Compound; Space group; Case; Theory; Remark; Result; observed
Cu3Pt; I4/mmm, #139; -; BLYP; -; theoretical bandgap energy 0.00 eV; Cu3Pt (disordered fcc (A1), Fm-3m): band gap 0 eV (metallic, no gap)
Tl2Ag2SeS; P21/m; 2 + 2 superlattice; PBEsol; doubtful: the gap is so narrow that the bands may be inverted; hole effective mass (harmonic mean over directions) 0.677 m_e; -
tetragonal scheelite VBiO4; -; -; TM; -; volume 12.7 Å^3/atom; VBiO4 (Pbcn): volume 13.51 Å³/atom (diffraction)
rhombohedral Bi; R-3m; -; SCAN+rVV10; -; DOS near EF (about ±0.4 eV) 0.189 states/eV per atom; -